When Hf2SnSiO8 (Cmm2) is calculated with PBE, the lattice constant a is 6.615 Å, the lattice constant b is 6.661 Å, the lattice constant c is 6.219 Å, the density is 7.656 g/cm³, the mean distance to the nearest neighbour is 1.931 Å and the shortest distance from O to its first shell of neighbours is 1.830 Å.

We ran PBE on rhombohedral CaMg (#166) (R-3m ordering) and found that its lattice constant a is 3.712 Å, its lattice constant c is 16.57 Å, its density is 1.622 g/cm³ and its mean distance to the nearest neighbour is 3.495 Å.

We ran PBEsol on spinel CoCr₂O₄ and found that its lattice constant a is 8.287 Å, its density is 5.297 g/cm³ and its mean distance to the nearest neighbour is 1.961 Å. In the lab, it shows a = 8.32 Å (spinel) and a density of 5.14 g/cm³ (cubic).

When In6Se7 (P21/m) is calculated with PBEsol, the lattice constant a is 9.384 Å, the lattice constant b is 4.060 Å, the lattice constant c is 17.46 Å, the density is 6.307 g/cm³, the mean distance to the nearest neighbour is 2.716 Å and the β of the conventional cell is 100.6 °. Experimentally, it has a = 9.433 Å (on the paper's own axes).

When rhombohedral LiBiO₃ (#167) is calculated with PBE, the lattice constant a is 5.457 Å, the lattice constant c is 14.46 Å, the density is 7.052 g/cm³ and the mean distance to the nearest neighbour is 1.969 Å.

When Al3B5N8 (Amm2) (at 2 GPa) is calculated with r2SCAN+D3(BJ), the lattice constant a is 2.652 Å, the lattice constant b is 13.04 Å, the lattice constant c is 9.510 Å, the density is 2.495 g/cm³, the mean distance to the nearest neighbour is 1.506 Å and the shortest distance from B to its first shell of neighbours is 1.420 Å.

We ran PBE on Mn2FeGe (Ama2) (-4.5% uniaxial strain along [001]) and found that its lattice constant a is 4.190 Å, its lattice constant b is 9.095 Å, its lattice constant c is 4.902 Å, its density is 8.474 g/cm³, its mean distance to the nearest neighbour is 2.407 Å and its shortest distance from Mn to its first shell of neighbours is 2.366 Å.

When monoclinic ordered Hf₀.₇₅Zr₀.₂₅S₁.₅Se₀.₅ (#6) (biaxially strained by +1.5% in the (001) plane) is calculated with PBE+D3(BJ), the lattice constant a is 6.393 Å, the lattice constant b is 3.696 Å, the lattice constant c is 11.62 Å, the density is 5.911 g/cm³, the mean distance to the nearest neighbour is 2.572 Å and the shortest distance from Zr to its first shell of neighbours is 2.553 Å.

We ran PBEsol on trigonal ordered CdS₀.₅Se₀.₅ (#156) (P3m1 ordering, 50% unlike pairs) and found that its lattice constant a is 4.215 Å, its lattice constant c is 20.66 Å, its density is 5.264 g/cm³ and its mean distance to the nearest neighbour is 2.555 Å.

We ran PBEsol on monoclinic ordered Al₀.₆₂₅In₀.₃₇₅P₀.₂₅As₀.₂₅Sb₀.₅ (#8) (biaxially strained by +0.8% in the (010) plane) and found that its lattice constant a is 14.10 Å, its lattice constant b is 8.370 Å, its lattice constant c is 10.21 Å, its density is 4.481 g/cm³, its mean distance to the nearest neighbour is 2.526 Å and its shortest distance from In to its first shell of neighbours is 2.560 Å.

When tetragonal PbGeC₂ (#115) ([110] axis strained uniaxially by -2%) is calculated with PBEsol, the lattice constant a is 3.426 Å, the lattice constant c is 5.002 Å, the density is 8.595 g/cm³, the mean distance to the nearest neighbour is 2.070 Å, the shortest distance from Pb to its first shell of neighbours is 2.241 Å and the longest distance from Pb to its first shell of neighbours is 2.241 Å.

We ran PBEsol on orthorhombic AuCuSn₈ (#21) and found that its lattice constant a is 6.435 Å, its lattice constant b is 11.61 Å, its lattice constant c is 6.450 Å, its density is 8.342 g/cm³, its mean distance to the nearest neighbour is 2.773 Å and its shortest distance from Au to its first shell of neighbours is 2.857 Å.